Calculated properties

1. Sb in Pm-3m: SevenNet-0 (machine-learned potential) atomic volume 30.0 Å³/atom [observed: volume 31.55 Å³/atom (diffraction)]
2. Cs3BrI2 in I4/mmm, (001) biaxial strain, ε = -1.5%: PBEsol lowest zone-center optical phonon frequency (negative if imaginary) 15.89 cm^-1, orientationally averaged electronic relative permittivity ε_r,∞ 2.850
3. ordered Ge0.5Si0.5O2 in Cc: rigid-ion Morse (force field) atomic volume 15.1 Å³/atom
4. 2H-AlP: HSE06+D3(BJ) calculated lowest direct bandgap 3.248 eV [observed: AlP (F-43m): smallest direct gap 3.62 eV (experimental value from Madelung's handbook)]